Computed values

formula & symmetry & system & functional & average volume per atom [Å^3/atom] & lab value \\
\hline
magnesium telluride (MgTe) & P63/mmc & at 4 GPa & DFT-LDA & 28 & MgTe (P63mc) at ambient pressure: volume 33.00 Å³/atom (diffraction) \\
GaAlN2 & P3m1 & -1% biaxial strain in the (0001) plane & PET-OMAD-S+D3(BJ) (machine-learned potential) & 11 & - \\
O2Si & C2/c & - & Tersoff (force field) & 16 & O2Si (P3221): volume 12.58 Å³/atom (298 K, diffraction) \\
scandium chromium zinc oxide (ScCr3ZnO8) & P63mc & - & PBE+U & 11 & - \\
cadmium titanium tin oxide (Cd2TiSnO6) & R3 & -2% biaxial strain in the (0001) plane & DFT (PBEsol) & 12 & - \\
scandium tantalum aluminum nitride (Sc3Ta3Al2N2) & Amm2 & +3% uniaxial strain along [100] & MACE-MPA-0 (machine-learned potential) & 16 & - \\
WC-type MoN & P-6m2 & +1.5% biaxial strain in the (0001) plane & DFT (PBEsol) & 10 & unstrained MoN (P63mc): volume 10.01 Å³/atom (diffraction) \\
HfZr2TiS8 & P-4m2 & - & PBEsol+U & 19 & - \\
Co6Nb7 μ phase & - & - & DFT (PBE) & 14 & - \\
rutile MgF2 & P42/mnm & - & MACE-MPA-0 (machine-learned potential) & 11 & volume 10.88 Å³/atom (diffraction) \\
trigonal F6Li2Zr & - & -0.5% biaxial strain in the (0001) plane & SCAN & 11 & unstrained F6Li2Zr (P-31m): volume 11.12 Å³/atom (diffraction) \\
Hf2Ge2PI & P4mm & - & DFT (PBE) & 21 & - \\